Relaxed structures from a DFT study of interstitial Ti in HfS2 (P-3m1)

They can include metastable forms and reference structures, such as a clean host or a free molecule. Learned potentials proposed many of the starting structures, and made any amorphous part.

A periodic cell (Hf18S36Ti, charge +1, net moment 1 μB), relaxed in HSE06:
55
Lattice="10.8913 0 0 5.4457 9.4321 0 0 0 11.7602" pbc="T T T"
Hf 3.642 6.291 0.003
Hf 10.899 6.31 0.027
Hf 5.45 3.165 0.07
S 10.902 2.085 1.43
S 9.059 5.247 1.432
S 12.724 5.253 1.438
S 7.241 8.443 1.442
S 10.898 8.411 1.436
S 14.567 8.435 1.44
S 3.625 2.11 1.471
S 7.285 2.11 1.473
S 5.458 5.284 1.472
Ti 10.893 0.02 2.933
S 1.774 1.037 4.426
S 9.101 1.03 4.425
S 5.442 1.06 4.43
S 3.617 4.219 4.428
S 7.282 4.226 4.435
S 10.883 4.189 4.394
S 5.439 7.387 4.436
S 9.056 7.362 4.392
S 12.716 7.362 4.395
Hf 5.442 3.162 5.839
Hf 10.891 6.308 5.796
Hf 3.641 0.001 5.868
Hf 9.083 3.186 5.874
Hf 12.699 3.181 5.863
Hf 7.294 6.306 5.879
Hf 14.482 6.3 5.881
Hf 12.68 9.424 5.872
Hf 10.886 0.01 6.027
S 3.615 2.114 7.273
S 7.274 2.102 7.272
S 10.888 2.147 7.334
S 5.44 5.277 7.271
S 9.097 5.266 7.29
S 12.673 5.269 7.289
S 7.288 8.381 7.347
S 10.885 8.371 7.288
S 14.484 8.381 7.357
S 1.856 1.092 10.269
S 5.456 1.102 10.338
S 9.053 1.092 10.28
S 3.668 4.204 10.337
S 7.244 4.206 10.336
S 5.452 7.325 10.292
S 10.902 4.195 10.354
S 9.067 7.371 10.355
S 12.726 7.357 10.354
Hf 10.901 0.03 11.6
Hf 1.859 3.172 11.745
Hf 9.047 3.168 11.747
Hf 3.661 0.049 11.754
Hf 7.254 0.038 11.758
Hf 7.258 6.287 11.753

A periodic cell (Hf18S36Ti, charge +4), relaxed in DD-RSH-CAM with forces of up to 0.15 eV/Å left:
55
Lattice="10.8913 0 0 5.4457 9.4321 0 0 0 11.7602" pbc="T T T"
Hf 9.094 3.178 0.34
S 5.499 5.254 1.329
S 12.704 5.268 1.344
S 14.54 8.459 1.334
S 3.66 2.072 1.356
S 10.992 2.091 1.45
S 9.105 5.362 1.449
S 7.338 8.446 1.355
S 10.866 8.448 1.353
S 7.214 2.089 1.453
S 9.108 1.146 4.346
S 7.353 4.188 4.349
S 3.661 4.269 4.349
S 1.823 1.092 4.377
S 5.506 1.082 4.374
S 10.873 4.191 4.353
S 5.445 7.349 4.354
S 9.114 7.335 4.378
S 12.78 7.345 4.353
Ti 9.12 3.177 5.466
Hf 5.434 3.192 5.746
Hf 3.659 0.024 5.793
Hf 1.907 3.195 5.756
Hf 7.251 6.346 5.759
Hf 10.975 6.354 5.758
Hf 5.474 9.412 5.761
Hf 12.743 9.412 5.759
Hf 3.667 6.321 5.902
S 3.67 2.138 7.216
S 7.394 2.185 7.167
S 10.815 2.189 7.164
S 9.11 5.148 7.166
S 5.517 5.244 7.237
S 12.708 5.249 7.242
S 7.275 8.407 7.218
S 10.943 8.412 7.218
S 14.557 8.453 7.25
Hf 9.102 3.172 8.729
S 1.801 1.113 10.221
S 5.504 1.101 10.203
S 9.106 7.327 10.211
S 9.105 1.184 10.303
S 3.658 4.214 10.262
S 7.379 4.179 10.302
S 10.83 4.176 10.302
S 5.484 7.378 10.257
S 12.715 7.384 10.256
Hf 3.657 0.035 11.545
Hf 0.085 0.002 11.719
Hf 7.22 0.005 11.719
Hf 5.413 3.139 11.716
Hf 1.896 3.157 11.728
Hf 14.545 6.33 11.686
Hf 7.292 6.389 11.712
Hf 10.919 6.383 11.715

A periodic cell (Hf18S36Ti, charge +3, net moment 1 μB), relaxed in DD-RSH-CAM:
55
Lattice="10.8913 0 0 5.4457 9.4321 0 0 0 11.7602" pbc="T T T"
Hf 9.034 3.182 0.002
Hf 3.632 6.269 0.001
Hf 7.259 6.264 0.002
Hf 10.896 6.309 0.026
Hf 5.448 3.162 0.121
S 10.897 1.989 1.405
S 7.163 8.464 1.393
S 14.624 8.461 1.392
S 3.607 2.094 1.485
S 7.295 2.089 1.482
S 5.447 5.296 1.485
S 9.068 5.254 1.451
S 12.721 5.253 1.453
S 10.895 8.417 1.451
Ti 10.894 0.02 2.933
S 5.445 1.056 4.416
S 3.621 4.219 4.414
S 7.274 4.22 4.413
S 10.892 4.176 4.381
S 9.046 7.382 4.385
S 12.735 7.378 4.381
S 1.717 1.012 4.473
S 9.18 1.008 4.474
S 5.444 7.483 4.46
Hf 10.893 6.31 5.744
Hf 5.449 3.166 5.84
Hf 3.666 0.006 5.875
Hf 7.216 0 5.874
Hf 9.079 3.21 5.864
Hf 12.708 3.204 5.865
Hf 7.306 6.29 5.864
Hf 14.475 6.285 5.867
Hf 10.888 0.023 6.24
S 3.613 2.113 7.266
S 7.283 2.105 7.263
S 5.443 5.29 7.253
S 9.108 5.281 7.275
S 12.671 5.283 7.274
S 10.893 8.361 7.279
S 10.895 2.207 7.382
S 7.337 8.363 7.382
S 14.448 8.36 7.38
S 1.893 1.112 10.247
S 9.004 1.108 10.247
S 5.444 7.265 10.242
S 5.448 1.111 10.347
S 3.67 4.189 10.352
S 7.232 4.192 10.352
S 10.897 4.184 10.374
S 9.059 7.366 10.364
S 12.73 7.361 10.358
Hf 0.009 0.015 11.386
Hf 3.68 0.04 11.752
Hf 7.227 0.033 11.751
Hf 1.866 3.188 11.759

A periodic cell (Hf18S36Ti, charge +1, net moment 1 μB), relaxed in DD-RSH-CAM:
55
Lattice="10.8913 0 0 5.4457 9.4321 0 0 0 11.7602" pbc="T T T"
Hf 10.905 6.312 0.036
Hf 5.449 3.165 0.077
S 10.903 2.075 1.413
S 9.062 5.252 1.439
S 12.729 5.254 1.446
S 7.23 8.443 1.423
S 10.898 8.415 1.443
S 14.574 8.44 1.429
S 3.619 2.11 1.471
S 7.293 2.107 1.471
S 5.455 5.291 1.47
Ti 10.894 0.02 2.933
S 1.77 1.034 4.435
S 9.113 1.029 4.444
S 5.436 1.058 4.422
S 3.613 4.214 4.418
S 7.278 4.223 4.429
S 10.886 4.18 4.397
S 9.049 7.365 4.393
S 12.724 7.363 4.401
S 5.437 7.398 4.453
Hf 5.436 3.159 5.83
Hf 10.89 6.306 5.79
Hf 9.079 3.189 5.883
Hf 12.704 3.183 5.871
Hf 7.294 6.298 5.887
Hf 14.486 6.284 5.888
Hf 9.092 9.427 5.875
Hf 12.673 9.43 5.878
Hf 10.889 0.013 6.063
S 3.618 2.106 7.279
S 7.263 2.104 7.276
S 5.442 5.265 7.281
S 9.098 5.265 7.3
S 12.667 5.265 7.297
S 10.884 8.363 7.296
S 10.891 2.158 7.354
S 7.297 8.374 7.364
S 14.476 8.371 7.357
S 1.863 1.101 10.26
S 5.455 1.11 10.33
S 9.044 1.099 10.267
S 3.673 4.207 10.329
S 7.241 4.207 10.328
S 10.905 4.205 10.347
S 5.451 7.315 10.272
S 12.723 7.362 10.347
S 9.077 7.373 10.353
Hf 10.902 0.027 11.563
Hf 3.663 0.049 11.749
Hf 1.859 3.182 11.738
Hf 9.048 3.178 11.74
Hf 7.261 6.284 11.745
Hf 7.247 0.042 11.751
Hf 3.639 6.289 11.755

A periodic cell (Hf18S36Ti), relaxed in DD-RSH-CAM:
55
Lattice="10.8913 0 0 5.4457 9.4321 0 0 0 11.7602" pbc="T T T"
Hf 3.657 0.025 0.035
Hf 7.246 0.022 0.034
Hf 1.847 3.149 0.025
Hf 9.054 3.143 0.042
Hf 7.253 6.248 0.025
Hf 3.647 6.262 0.033
Hf 5.445 3.138 0.097
Hf 10.899 6.282 0.055
S 3.621 2.08 1.498
S 7.284 2.071 1.506
S 10.931 2.058 1.53
S 9.067 5.224 1.482
S 12.715 5.227 1.471
S 5.455 5.253 1.507
S 7.251 8.409 1.526
S 10.897 8.378 1.471
S 14.545 8.387 1.518
Ti 0.002 0.002 2.936
S 9.091 1.027 4.345
S 5.41 7.378 4.342
S 1.794 1.048 4.357
S 5.447 1.056 4.402
S 3.626 4.211 4.404
S 7.274 4.211 4.393
S 10.887 4.184 4.367
S 9.057 7.366 4.366
S 12.719 7.356 4.374
Hf 5.441 3.152 5.819
Hf 9.09 3.187 5.848
Hf 12.694 3.175 5.841
Hf 7.287 6.294 5.831
Hf 10.896 6.298 5.775
Hf 14.492 6.292 5.848
Hf 9.096 9.414 5.84
Hf 12.687 9.409 5.839
Hf 16.328 9.425 5.911
S 3.609 2.09 7.249
S 7.276 2.086 7.231
S 5.442 5.261 7.241
S 10.889 2.118 7.288
S 9.079 5.252 7.269
S 12.679 5.251 7.272
S 7.277 8.378 7.286
S 10.89 8.357 7.271
S 14.491 8.378 7.297
S 1.849 1.057 10.343
S 9.063 1.06 10.347
S 5.453 7.316 10.345
S 5.452 1.08 10.362
S 3.662 4.186 10.361
S 7.262 4.184 10.363
S 10.898 4.175 10.39
S 9.066 7.348 10.402
S 12.731 7.345 10.384
Hf 0.009 0.009 11.723

A periodic cell (Hf18S36Ti), relaxed in DD-RSH-CAM:
55
Lattice="10.8913 0 0 5.4457 9.4321 0 0 0 11.7602" pbc="T T T"
Hf 10.902 6.291 0.039
Hf 5.449 3.14 0.068
S 10.9 2.048 1.41
S 9.057 5.226 1.443
S 12.73 5.23 1.448
S 7.226 8.416 1.423
S 10.897 8.386 1.45
S 14.573 8.418 1.428
S 3.618 2.083 1.465
S 7.292 2.081 1.472
S 5.455 5.263 1.474
Ti 0.003 0.002 2.937
S 1.77 1.02 4.442
S 5.442 1.051 4.424
S 3.611 4.203 4.424
S 7.285 4.21 4.431
S 10.887 4.173 4.399
S 9.049 7.355 4.401
S 12.722 7.353 4.409
S 9.116 1.019 4.451
S 5.44 7.389 4.465
Hf 5.439 3.147 5.834
Hf 10.891 6.295 5.805
Hf 9.086 3.176 5.885
Hf 12.701 3.17 5.875
Hf 7.294 6.286 5.894
Hf 14.482 6.273 5.893
Hf 9.098 9.417 5.877
Hf 12.671 9.416 5.878
Hf 0.002 0.004 6.077
S 3.62 2.092 7.284
S 7.266 2.084 7.274
S 5.437 5.241 7.282
S 9.097 5.242 7.31
S 12.675 5.241 7.312
S 10.889 8.346 7.312
S 10.893 2.139 7.366
S 7.299 8.358 7.37
S 14.478 8.354 7.356
S 1.866 1.082 10.271
S 5.449 1.09 10.321
S 9.043 1.077 10.266
S 3.664 4.192 10.322
S 7.243 4.194 10.324
S 5.448 7.299 10.27
S 12.722 7.344 10.35
S 10.905 4.195 10.352
S 9.076 7.353 10.36
Hf 0.007 0.003 11.556
Hf 1.858 3.159 11.741
Hf 9.047 3.15 11.74
Hf 7.256 6.26 11.749
Hf 3.668 0.021 11.755
Hf 7.241 0.019 11.757
Hf 3.64 6.265 11.758

A periodic cell (Hf18S36Ti, charge +3, net moment 1 μB), relaxed in DD-RSH-CAM:
55
Lattice="10.8913 0 0 5.4457 9.4321 0 0 0 11.7602" pbc="T T T"
Hf 9.1 3.178 0.329
S 5.494 5.263 1.332
S 12.717 5.268 1.335
S 14.55 8.446 1.329
S 3.659 2.079 1.353
S 7.211 2.086 1.443
S 10.997 2.09 1.448
S 9.108 5.364 1.446
S 7.334 8.444 1.352
S 10.874 8.444 1.35
S 7.303 4.221 4.349
S 10.916 4.22 4.344
S 3.666 4.278 4.341
S 5.435 7.346 4.344
S 12.789 7.348 4.345
S 1.841 1.082 4.377
S 5.488 1.079 4.375
S 9.108 1.086 4.357
S 9.109 7.36 4.379
Ti 9.107 3.172 5.609
Hf 1.883 3.21 5.723
Hf 5.449 3.204 5.727
Hf 7.247 6.329 5.731
Hf 10.973 6.33 5.722
Hf 5.466 9.419 5.737
Hf 12.748 9.422 5.741
Hf 3.664 0.031 5.84
Hf 3.663 6.32 5.899
S 3.663 2.161 7.211
S 7.335 2.155 7.227
S 10.869 2.166 7.217
S 9.112 5.206 7.219
S 5.51 5.25 7.239
S 12.709 5.253 7.238
S 7.269 8.399 7.216
S 10.949 8.396 7.216
S 14.555 8.451 7.246
Hf 9.102 3.172 8.665
S 1.808 1.11 10.222
S 5.511 1.106 10.219
S 9.106 7.329 10.219
S 12.721 7.378 10.248
S 9.107 1.188 10.307
S 3.655 4.213 10.251
S 7.383 4.176 10.307
S 10.829 4.174 10.304
S 5.49 7.381 10.251
Hf 3.66 0.035 11.558
Hf 0.082 0.007 11.713
Hf 1.891 3.158 11.719
Hf 5.415 3.155 11.716
Hf 3.66 6.327 11.671
Hf 7.29 6.381 11.712
Hf 10.924 6.375 11.711
Hf 12.681 9.431 11.714

A periodic cell (Hf18S36Ti, charge +2), relaxed in DD-RSH-CAM:
55
Lattice="10.8913 0 0 5.4457 9.4321 0 0 0 11.7602" pbc="T T T"
Hf 7.246 0.048 0.012
Hf 3.663 0.053 0.006
Hf 1.861 3.177 0.003
Hf 9.048 3.177 0.006
Hf 3.642 6.284 0.016
Hf 7.262 6.281 0.007
Hf 5.451 3.169 0.116
Hf 10.896 6.308 0.059
S 3.618 2.11 1.491
S 7.292 2.109 1.49
S 10.904 2.086 1.5
S 5.456 5.293 1.491
S 9.063 5.252 1.46
S 12.724 5.253 1.461
S 7.24 8.433 1.499
S 10.895 8.421 1.459
S 14.557 8.427 1.498
Ti 10.893 0.02 2.934
S 1.785 1.045 4.368
S 9.098 1.039 4.364
S 5.449 1.053 4.404
S 3.614 4.217 4.403
S 7.279 4.215 4.408
S 10.888 4.18 4.375
S 5.438 7.389 4.371
S 9.049 7.365 4.377
S 12.724 7.362 4.375
Hf 5.441 3.163 5.808
Hf 10.89 6.302 5.752
Hf 10.88 0.018 5.94
Hf 9.085 3.189 5.859
Hf 12.697 3.187 5.851
Hf 7.294 6.291 5.861
Hf 14.48 6.292 5.862
Hf 9.099 9.43 5.853
Hf 12.677 9.421 5.859
S 3.612 2.107 7.244
S 7.275 2.098 7.242
S 5.439 5.279 7.244
S 10.893 2.137 7.304
S 9.102 5.267 7.266
S 12.672 5.268 7.263
S 7.277 8.391 7.295
S 10.888 8.363 7.261
S 14.501 8.386 7.308
S 1.839 1.084 10.315
S 9.063 1.084 10.323
S 5.45 7.339 10.33
S 5.454 1.108 10.364
S 3.669 4.202 10.364
S 7.24 4.202 10.361
S 10.902 4.191 10.383
S 9.067 7.377 10.382
S 12.726 7.368 10.385
Hf 10.903 0.03 11.687

A periodic cell (Hf18S36Ti, charge +2, net moment 2 μB), relaxed in DD-RSH-CAM:
55
Lattice="10.8913 0 0 5.4457 9.4321 0 0 0 11.7602" pbc="T T T"
Hf 10.896 6.31 0.029
Hf 5.45 3.166 0.094
S 10.9 2.058 1.398
S 9.062 5.254 1.436
S 12.728 5.259 1.44
S 7.213 8.443 1.396
S 10.899 8.419 1.439
S 14.581 8.438 1.401
S 3.609 2.104 1.461
S 7.297 2.1 1.461
S 5.45 5.297 1.461
Ti 10.893 0.019 2.934
S 5.441 1.052 4.428
S 3.617 4.215 4.426
S 7.276 4.222 4.426
S 10.889 4.175 4.407
S 9.045 7.371 4.404
S 12.731 7.368 4.407
S 1.759 1.032 4.468
S 9.13 1.03 4.472
S 5.443 7.411 4.466
Hf 5.447 3.164 5.837
Hf 10.89 6.307 5.773
Hf 3.652 0.003 5.885
Hf 7.228 0.003 5.887
Hf 9.072 3.195 5.884
Hf 12.709 3.188 5.881
Hf 7.292 6.292 5.884
Hf 14.49 6.286 5.887
Hf 10.886 0.011 6.12
S 3.625 2.11 7.279
S 7.267 2.106 7.281
S 5.445 5.271 7.278
S 9.103 5.275 7.293
S 12.671 5.275 7.289
S 10.889 8.363 7.291
S 10.89 2.164 7.363
S 7.304 8.375 7.371
S 14.474 8.374 7.372
S 1.866 1.098 10.258
S 5.454 1.11 10.338
S 9.036 1.097 10.256
S 3.671 4.199 10.337
S 7.237 4.199 10.334
S 10.898 4.203 10.348
S 5.448 7.308 10.255
S 9.072 7.365 10.347
S 12.719 7.36 10.346
Hf 10.9 0.022 11.507
Hf 3.668 0.037 11.741
Hf 7.244 0.033 11.743
Hf 1.852 3.188 11.739
Hf 9.05 3.182 11.741
Hf 3.636 6.287 11.744
Hf 7.262 6.282 11.742

A periodic cell (Hf18S36Ti, charge +1, net moment 3 μB), relaxed in DD-RSH-CAM:
55
Lattice="10.8913 0 0 5.4457 9.4321 0 0 0 11.7602" pbc="T T T"
Hf 10.9 6.31 0.022
Hf 5.451 3.169 0.071
S 10.9 2.051 1.401
S 9.069 5.247 1.438
S 12.725 5.248 1.437
S 7.216 8.439 1.402
S 10.899 8.416 1.435
S 14.578 8.435 1.41
S 3.62 2.1 1.458
S 7.288 2.098 1.462
S 5.451 5.285 1.466
Ti 10.893 0.02 2.933
S 5.441 1.056 4.431
S 3.616 4.224 4.429
S 7.272 4.226 4.429
S 10.89 4.187 4.401
S 9.053 7.374 4.403
S 12.721 7.373 4.407
S 1.763 1.037 4.455
S 9.126 1.033 4.464
S 5.441 7.42 4.465
Hf 5.441 3.162 5.843
Hf 10.889 6.304 5.795
Hf 9.078 3.199 5.88
Hf 12.701 3.19 5.88
Hf 7.292 6.298 5.879
Hf 14.484 6.292 5.883
Hf 9.1 9.429 5.884
Hf 12.67 9.428 5.883
Hf 10.883 0.009 6.11
S 3.619 2.104 7.283
S 7.268 2.103 7.276
S 5.439 5.267 7.275
S 9.096 5.266 7.297
S 12.677 5.265 7.3
S 10.887 8.362 7.302
S 10.888 2.167 7.359
S 7.307 8.371 7.368
S 14.467 8.371 7.369
S 1.874 1.102 10.256
S 5.454 1.111 10.324
S 9.035 1.101 10.26
S 3.664 4.208 10.326
S 7.245 4.206 10.329
S 5.453 7.305 10.267
S 12.722 7.368 10.344
S 10.902 4.205 10.351
S 9.072 7.37 10.351
Hf 10.905 0.03 11.517
Hf 3.671 0.045 11.743
Hf 7.24 0.042 11.743
Hf 1.857 3.18 11.743
Hf 9.05 3.175 11.748
Hf 3.64 6.282 11.747
Hf 7.263 6.274 11.747

A periodic cell (Hf18S36Ti, charge +3, atomic moments summing to 0.8 μB), relaxed in r2SCAN+rVV10 with forces of up to 0.11 eV/Å left:
55
Lattice="10.8913 0 0 5.4457 9.4321 0 0 0 11.7602" pbc="T T T"
Hf 3.633 6.272 0
Hf 7.269 6.265 0.001
Hf 10.886 6.297 0.021
Hf 5.448 3.164 0.104
S 10.887 2.003 1.425
S 12.718 5.26 1.448
S 10.9 8.402 1.444
S 7.178 8.451 1.409
S 14.605 8.455 1.416
S 3.608 2.097 1.469
S 7.292 2.096 1.47
S 9.067 5.249 1.453
S 5.45 5.294 1.473
Ti 10.893 0.024 2.934
S 5.443 1.068 4.418
S 3.62 4.212 4.416
S 7.271 4.218 4.418
S 10.895 4.179 4.394
S 9.05 7.38 4.396
S 12.734 7.375 4.396
S 5.454 7.473 4.442
S 1.738 1.018 4.451
S 9.161 1.023 4.457
Hf 5.447 3.169 5.844
Hf 10.893 6.31 5.762
Hf 3.672 0.011 5.874
Hf 7.212 0.01 5.871
Hf 9.076 3.207 5.867
Hf 12.71 3.199 5.869
Hf 7.313 6.28 5.867
Hf 14.477 6.272 5.867
Hf 10.886 0.048 6.198
S 3.615 2.112 7.267
S 7.275 2.11 7.267
S 5.447 5.29 7.252
S 9.107 5.276 7.28
S 12.678 5.277 7.276
S 7.317 8.372 7.349
S 10.893 8.371 7.278
S 14.465 8.367 7.345
S 10.894 2.202 7.375
S 1.875 1.104 10.281
S 5.449 1.101 10.349
S 9.025 1.103 10.274
S 3.663 4.195 10.35
S 7.235 4.197 10.346
S 5.45 7.272 10.255
S 10.896 4.179 10.371
S 9.064 7.364 10.357
S 12.722 7.358 10.364
Hf 5.453 9.429 11.429
Hf 3.683 0.029 11.754
Hf 7.226 0.033 11.753
Hf 1.864 3.199 11.758
Hf 9.03 3.192 11.757

A periodic cell (Hf18S36Ti, charge +1, atomic moments summing to 0.8 μB), relaxed in r2SCAN+rVV10:
55
Lattice="10.8913 0 0 5.4457 9.4321 0 0 0 11.7602" pbc="T T T"
Hf 7.251 0.042 0.001
Hf 9.052 3.172 0
Hf 3.644 6.291 0.008
Hf 7.255 6.285 0.002
Hf 10.902 6.309 0.031
Hf 5.45 3.167 0.066
S 9.063 5.254 1.44
S 12.723 5.256 1.438
S 10.895 8.41 1.433
S 3.627 2.118 1.464
S 7.282 2.111 1.47
S 10.919 2.097 1.468
S 5.453 5.278 1.473
S 7.254 8.444 1.477
S 14.55 8.427 1.472
Ti 10.894 0.026 2.933
S 1.794 1.046 4.392
S 9.087 1.029 4.392
S 5.436 1.062 4.431
S 3.617 4.209 4.422
S 7.276 4.221 4.428
S 10.889 4.193 4.396
S 5.423 7.378 4.395
S 9.06 7.361 4.394
S 12.717 7.358 4.407
Hf 5.436 3.161 5.835
Hf 10.891 6.306 5.801
Hf 9.085 3.188 5.866
Hf 12.7 3.178 5.859
Hf 7.289 6.304 5.866
Hf 14.493 6.291 5.879
Hf 9.087 9.427 5.866
Hf 12.68 9.427 5.872
Hf 10.886 0.007 5.977
S 3.611 2.103 7.268
S 7.275 2.107 7.263
S 10.888 2.129 7.31
S 5.45 5.274 7.268
S 9.084 5.261 7.287
S 12.678 5.26 7.283
S 7.275 8.383 7.322
S 10.883 8.372 7.285
S 14.496 8.384 7.331
S 1.844 1.087 10.288
S 5.456 1.101 10.342
S 9.066 1.089 10.308
S 3.664 4.211 10.341
S 7.255 4.213 10.339
S 5.454 7.343 10.316
S 10.897 4.195 10.358
S 9.063 7.371 10.366
S 12.73 7.364 10.36
Hf 10.905 0.034 11.648
Hf 1.853 3.173 11.744
Hf 3.655 0.053 11.754

A periodic cell (Hf18S36Ti, charge +3, atomic moments summing to 0.8 μB), relaxed in r2SCAN+rVV10:
55
Lattice="10.8913 0 0 5.4457 9.4321 0 0 0 11.7602" pbc="T T T"
Hf 3.644 0.007 0.05
Hf 1.874 3.183 0.015
Hf 5.424 3.169 0.012
Hf 7.233 6.317 0.013
Hf 10.957 6.317 0.018
Hf 5.459 9.399 0.014
Hf 12.719 9.402 0.018
Hf 3.648 6.298 0.132
S 3.644 2.115 1.462
S 7.344 2.146 1.461
S 10.841 2.146 1.465
S 5.487 5.23 1.488
S 9.091 5.164 1.476
S 12.705 5.237 1.495
S 7.261 8.381 1.462
S 10.914 8.385 1.464
S 14.537 8.426 1.488
Ti 9.097 3.153 2.948
S 1.81 1.074 4.407
S 5.486 1.066 4.399
S 9.096 1.141 4.421
S 3.652 4.192 4.432
S 7.349 4.159 4.429
S 10.848 4.16 4.433
S 9.099 7.312 4.405
S 5.483 7.354 4.434
S 12.717 7.351 4.427
Hf 3.65 0.006 5.763
Hf 3.65 6.301 5.844
Hf 1.873 3.136 5.882
Hf 5.423 3.122 5.877
Hf 7.287 6.337 5.881
Hf 10.914 6.335 5.876
Hf 5.51 9.42 5.882
Hf 12.677 9.415 5.877
Hf 9.102 3.16 6.127
S 3.651 2.068 7.283
S 7.243 2.077 7.339
S 5.486 5.228 7.26
S 12.71 5.242 7.268
S 7.309 8.406 7.287
S 10.881 8.407 7.28
S 14.535 8.425 7.256
S 10.957 2.079 7.352
S 9.102 5.304 7.356
S 9.088 1.001 10.3
S 7.232 4.225 10.303
S 10.948 4.225 10.31
S 1.81 1.079 10.392
S 5.478 1.062 10.386
S 3.646 4.237 10.371
S 5.434 7.33 10.368
S 9.1 7.312 10.401
S 12.753 7.328 10.375
Hf 9.089 3.147 11.528
